Computed values

formula; space group; measured; method; remark; result
Ga4Mn; No. 229; band gap 0 eV (a metal, no gap); MVS; not the ground state; calculated band gap 0.00 eV
L12 Pt3Zr; No. 221; volume 15.88 Å³/atom (diffraction); rSCAN; -; atomic volume 16.3 Å³ per atom